Computed values

[PBEsol] scheelite strontium tungstate, neutral oxygen vacancy, 24-atom cell, from the pure elements: energy of formation = 5.52 eV
[r2SCAN] tantalum dioxide (TaO2) [I4_1/amd], (110) facet, 5.7 Å film: average nearest-neighbour interatomic distance = 1.912 Å, slab thickness d between the centres of the outermost atoms = 4.639 Å, closest atom–atom distance = 1.857 Å
[PBE] Ni3Pd2, (100) thin film, about 7 Å thick ({211} on the underlying cubic axes), with In for the outermost Pd: magnetic moment = 0.36 Bohr magnetons per atom
[PBEsol] Li2ZrF6 [P-31m]: a = 4.967 Å, lattice constant c = 4.637 Å; vs experiment: a = 4.973, c = 4.658 Å (diffraction)
[SevenNet-0 (machine-learned potential)] Li2Mg3As2S [P4/mmm], Ge substituting for As, 1 in 8: ΔE_sub = 1.03 eV
[r2SCAN] zirconium dioxide (ZrO2) [P4_2/nmc], (100) facet, 7.2 Å film: theoretical min. direct gap = 4.056 eV; vs experiment: ZrO2 (tetragonal, P42/nmc): smallest direct gap 5.87 eV (film, nanostructure, 5 nm layers in Al2O3 nanolaminate, Al2O3 absorption subtracted, optical transmission and reflection)
[SCAN] aluminum (Al) (remark: doubtful: the k-mesh, or the interpolation on it, may be too coarse): DOS near EF (about ±0.4 eV) = 0.399 states/eV per atom
[PBE+D3(BJ)] Sb2SeTe2 [R3m], free-standing 2D crystal, 2 layers: average nearest-neighbour interatomic distance = 2.952 Å, geometric thickness (center to center of the outermost atoms) = 17.04 Å, average interlayer distance d = 9.784 Å
[rev-vdW-DF2] rock-salt lead telluride, (001) facet, 12.9 Å film: EA = 3.69 eV; vs experiment: PbTe (Fm-3m): electron affinity 4.7 eV
[SevenNet-l3i5 (machine-learned potential)] SnFeMn2 [Ama2]: Hill-averaged shear modulus GH = 57.61 GPa, modulus of elasticity (Hill average) = 150.7 GPa, VRH Poisson's ratio = 0.308, polycrystalline longitudinal sound velocity = 4.962 km s⁻¹, polycrystalline shear wave velocity = 2.612 km s⁻¹, Debye temperature derived from elastic moduli = 360.9 K
[PBE] NbTaAsP [Imm2], neutral tantalum vacancy, 36-atom cell: DOS near EF (about ±0.4 eV) = 0.414 states/eV per atom
[rSCAN] NiCoTiSi6 [P3m1], neutral nickel on the cobalt site, 36-atom cell: DOS near EF (about ±0.4 eV) = 0.237 states/eV per atom
[PBE+D3] Zn2CdMgO4 [P3m1], (11-20) facet, 5.0 Å film: ionisation energy = 5.50 eV
[r2SCAN] cristobalite-type boron phosphate, neutral oxygen self-interstitial, 48-atom cell: largest displacement magnitude among host-lattice atoms = 0.723 Å
[PBEsol] orthorhombic copper germanium selenide [Imm2], (100) facet, 6.0 Å film: DOS near EF (about ±0.2 eV) = 0.413 states/eV per atom
[PBE] HfSiC2 [P3m1]: electron effective mass = 0.86 mₑ
[PET-OMAD-S (machine-learned potential)] Zn3MgSi4N8 [P1]: volume = 10.4 A^3/atom
[r2SCAN+D3(BJ)] gallium arsenide (GaAs), neutral hydrogen in an interstitial position, 32-atom cell, Ga-rich (remark: doubtful: it includes the strain energy of another functional's geometry): energy of formation = 2.05 eV
[PET-OMat-S (machine-learned potential)] nickel monosilicide (NiSi) [Pmmn], (100) facet, 8.9 Å film: surface energy per unit area = 1.61 J/m^2
[r2SCAN] NbTiGe2Si2 [C2], (100) facet, 8.5 Å film: work function = 4.26 eV
[PBE] TiSiC2 [P63mc], (10-10) surface, 8.4 Å film: ionisation energy = 4.93 eV
[PBEsol] GeSiCSn [P3m1], substitutional antimony impurity at the tin site, 1 in 9: ΔE_sub = 1.28 eV
[PET-OMat-S (machine-learned potential)] Ti2HfN3 [I4/mmm], (110) facet, 6.5 Å film: surface energy per unit area = 1.11 J/m^2
[PBEsol] ordered Nb0.5Ta0.5 [Cmmm]: a = 3.272 Å, b lattice parameter = 4.648 Å, lattice constant c = 4.629 Å, ρ = 12.92 g/cm3, average nearest-neighbour interatomic distance = 2.834 Å, closest atom–atom distance = 2.834 Å